| crystal | symmetry | case | method | result | experimental value |
|---|---|---|---|---|---|
| Ca2Al3GaTe8 | Pm | - | r2SCAN meta-GGA | lattice constant a 6.682 Å; b 11.54 Å; cell length c 6.687 Å; ρ 4.619 g/cm³; ⟨d_NN⟩ 2.737 Å; angle between the a and c axes of the conventional cell 119.3 degrees | - |
| ZrCu2Ni2Ga | Imm2 | - | r2SCAN meta-GGA | lattice constant a 4.751 Å; b 4.905 Å; cell length c 6.793 Å; ρ 8.506 g/cm³; ⟨d_NN⟩ 2.520 Å; shortest Ga–neighbor distance in the first coordination shell 2.781 Å | - |
| V4Co4SiGe3 | P-43m | at 16 GPa | HSE06 hybrid DFT | lattice constant a 5.298 Å; ρ 7.656 g/cm³; ⟨d_NN⟩ 2.285 Å; shortest Ge–neighbor distance in the first coordination shell 2.304 Å; longest Ge bond length in the first coordination shell 2.304 Å; ΔV/V -6.437 % | - |
| CdAl2SeTe3 | P1 | - | r2SCAN meta-GGA | lattice constant a 6.130 Å; b 6.178 Å; cell length c 7.188 Å; ρ 4.756 g/cm³; ⟨d_NN⟩ 2.549 Å; average distance from Al to its 4 nearest neighbors 2.578 Å | - |
| Ta3Se2 | I4/mmm | - | r²SCAN+rVV10 | lattice constant a 3.373 Å; cell length c 16.93 Å; ρ 12.08 g/cm³; ⟨d_NN⟩ 2.715 Å; average distance from Ta to its 10 nearest neighbors 2.858 Å | - |
| AgAuS2 | C2/m | uniaxial strain ∥ [100]: +1% | r²SCAN+D3(BJ) | lattice constant a 7.597 Å; b 3.518 Å; cell length c 6.562 Å; ρ 7.619 g/cm³; ⟨d_NN⟩ 2.391 Å; shortest Ag–neighbor distance in the first coordination shell 2.442 Å | - |
| Al6P2AsSb3 | P3m1 | +1.5% biaxial strain in the (11-20) plane | r2SCAN meta-GGA | lattice constant a 4.167 Å; cell length c 20.78 Å; ρ 3.570 g/cm³; ⟨d_NN⟩ 2.506 Å; shortest As–neighbor distance in the first coordination shell 2.498 Å; longest As bond length in the first coordination shell 2.533 Å | - |
| alpha-CuGaO2 | - | - | HSE06 hybrid DFT | lattice constant a 2.980 Å; cell length c 17.14 Å; ρ 6.247 g/cm³; ⟨d_NN⟩ 1.888 Å | a = 2.977, c = 17.171 Å (delafossite), density 6.034 g/cm³ (X-ray) |
| A15 Ta3Au | Pm-3n | - | r2SCAN meta-GGA | lattice constant a 5.214 Å; ρ 17.34 g/cm³; ⟨d_NN⟩ 2.684 Å | a = 5.222 Å (Cr3Si type) |
| HfNi5 | Cmmm | -1.5% biaxial strain in the (100) plane | r2SCAN meta-GGA | lattice constant a 3.712 Å; b 10.55 Å; cell length c 3.599 Å; ρ 11.12 g/cm³; ⟨d_NN⟩ 2.467 Å; shortest Hf–neighbor distance in the first coordination shell 2.580 Å | - |
| TaNbCo3Cu | R3m | +1.5% biaxial strain in the (0001) plane | r2SCAN meta-GGA | lattice constant a 4.861 Å; cell length c 11.31 Å; ρ 11.06 g/cm³; ⟨d_NN⟩ 2.472 Å; shortest Nb–neighbor distance in the first coordination shell 2.694 Å; longest Nb bond length in the first coordination shell 2.942 Å | - |
| CrNi2Ag | P4/mmm | - | r2SCAN meta-GGA | lattice constant a 2.588 Å; cell length c 7.335 Å; ρ 9.372 g/cm³; ⟨d_NN⟩ 2.483 Å; shortest Ag–neighbor distance in the first coordination shell 2.588 Å; longest Ag bond length in the first coordination shell 2.742 Å | - |
| KZrF5 | Immm | -1% isotropic strain within the (001) plane | r2SCAN meta-GGA | lattice constant a 4.146 Å; b 7.343 Å; cell length c 9.124 Å; ρ 2.694 g/cm³; ⟨d_NN⟩ 2.081 Å; shortest Zr–neighbor distance in the first coordination shell 1.973 Å | - |
| Ba2HfZrO6 | Fm-3m | under 5 GPa pressure | HSE06 hybrid DFT | lattice constant a 8.274 Å; ρ 7.508 g/cm³; ⟨d_NN⟩ 2.234 Å; shortest Zr–neighbor distance in the first coordination shell 2.078 Å; longest Zr bond length in the first coordination shell 2.078 Å; ΔV/V -2.697 % | - |
| CuZr2 | C2/m | under 5 GPa pressure | r2SCAN meta-GGA | lattice constant a 10.44 Å; b 3.206 Å; cell length c 8.059 Å; ρ 7.295 g/cm³; ⟨d_NN⟩ 2.626 Å; shortest Zr–neighbor distance in the first coordination shell 2.661 Å | - |
| SnGe9Si2 | P3m1 | - | r2SCAN meta-GGA | lattice constant a 4.017 Å; cell length c 19.95 Å; ρ 4.934 g/cm³; ⟨d_NN⟩ 2.451 Å | - |
| Ba2PdAuP2 | P-6m2 | - | DFT (PBEsol) | lattice constant a 4.253 Å; cell length c 9.262 Å; ρ 7.325 g/cm³; ⟨d_NN⟩ 2.742 Å; shortest Ba–neighbor distance in the first coordination shell 3.315 Å; longest Ba bond length in the first coordination shell 3.436 Å | - |
| BaSrBiBr | R-3m | - | r2SCAN meta-GGA | lattice constant a 5.492 Å; cell length c 39.04 Å; ρ 5.022 g/cm³; ⟨d_NN⟩ 3.326 Å | - |
| LaRu2Si2N | I4/mmm | uniaxial strain ∥ [110]: -1.5% | r2SCAN meta-GGA | lattice constant a 4.076 Å; cell length c 11.51 Å; ρ 7.144 g/cm³; ⟨d_NN⟩ 2.124 Å; shortest Si–neighbor distance in the first coordination shell 1.738 Å; longest Si bond length in the first coordination shell 1.738 Å | - |
| Cs2Cd2SPo2 | C2/m | uniaxial strain ∥ [001]: +1% | HSE06 hybrid DFT | lattice constant a 15.05 Å; b 4.773 Å; cell length c 9.298 Å; ρ 5.519 g/cm³; ⟨d_NN⟩ 2.906 Å; shortest Cs–neighbor distance in the first coordination shell 3.449 Å | - |
| L12 TiRh3 | - | - | r2SCAN meta-GGA | lattice constant a 3.820 Å; ρ 10.62 g/cm³; ⟨d_NN⟩ 2.701 Å; shortest Ti–neighbor distance in the first coordination shell 2.701 Å; longest Ti bond length in the first coordination shell 2.701 Å | a = 3.821 Å (AuCu3 type), density 10.51 g/cm³ |
| Nb2Mo | I4/mmm | - | r2SCAN meta-GGA | lattice constant a 3.230 Å; cell length c 9.840 Å; ρ 9.112 g/cm³; ⟨d_NN⟩ 2.777 Å | - |
| In3Se | R-3m | - | r2SCAN meta-GGA | lattice constant a 3.990 Å; cell length c 23.25 Å; ρ 6.580 g/cm³; ⟨d_NN⟩ 2.968 Å | - |
| Ti2Cr | Cmcm | uniaxial strain ∥ [010]: +2.4% | r2SCAN meta-GGA | lattice constant a 3.052 Å; b 13.13 Å; cell length c 4.545 Å; ρ 5.387 g/cm³; ⟨d_NN⟩ 2.483 Å; shortest Ti–neighbor distance in the first coordination shell 2.478 Å | - |
| Ti3FeRh2 | P4/mmm | - | r2SCAN meta-GGA | lattice constant a 2.939 Å; cell length c 9.759 Å; ρ 7.981 g/cm³; ⟨d_NN⟩ 2.612 Å; average distance from Fe to its 8 nearest neighbors 2.555 Å | - |
| CdPbSeTe | P3m1 | - | r²SCAN+D3(BJ) | lattice constant a 4.365 Å; cell length c 16.40 Å; ρ 6.457 g/cm³; ⟨d_NN⟩ 2.803 Å; shortest Pb–neighbor distance in the first coordination shell 2.840 Å; longest Pb bond length in the first coordination shell 3.024 Å | - |
| TiTe2 | P63mc | - | r²SCAN+rVV10 | lattice constant a 3.770 Å; cell length c 13.55 Å; ρ 6.036 g/cm³; ⟨d_NN⟩ 2.765 Å | TiTe2 (CdI2 type, P-3m1): density 6.26 g/cm³ (X-ray diffraction) |
| Hf3CO2 | Immm | +2% isotropic strain within the (001) plane | r2SCAN meta-GGA | lattice constant a 3.243 Å; b 4.592 Å; ρ 13.08 g/cm³; ⟨d_NN⟩ 2.251 Å; shortest O–neighbor distance in the first coordination shell 2.308 Å; ε_zz (z normal to the (001) plane) -2.648 % | - |
| BaZnCO3F2 | P63/m | - | r2SCAN meta-GGA | lattice constant a 4.852 Å; cell length c 9.816 Å; ρ 4.990 g/cm³; ⟨d_NN⟩ 1.748 Å | a = 4.852, c = 9.854 Å (diffraction) |
| AlN | P42/mnm | at 12 GPa | r2SCAN meta-GGA | lattice constant a 5.169 Å; cell length c 3.063 Å; ρ 3.327 g/cm³; ⟨d_NN⟩ 1.829 Å; shortest Al–neighbor distance in the first coordination shell 1.829 Å; longest Al bond length in the first coordination shell 1.878 Å | AlN (hexagonal, P63mc) at ambient pressure: density 3.25 g/cm³ (293 K) |
| Sr2Au | Pnnm | +1.2% isotropic strain within the (010) plane | r2SCAN meta-GGA | lattice constant a 7.338 Å; b 7.498 Å; cell length c 4.586 Å; ρ 4.899 g/cm³; ⟨d_NN⟩ 3.134 Å; shortest Sr–neighbor distance in the first coordination shell 3.134 Å | - |
| AlScIn2N4 | I4/mmm | under 8 GPa pressure | HSE06 hybrid DFT | lattice constant a 4.454 Å; cell length c 8.779 Å; ρ 6.818 g/cm³; ⟨d_NN⟩ 2.138 Å; average Al-site bond length (6 nearest neighbors) 2.162 Å | - |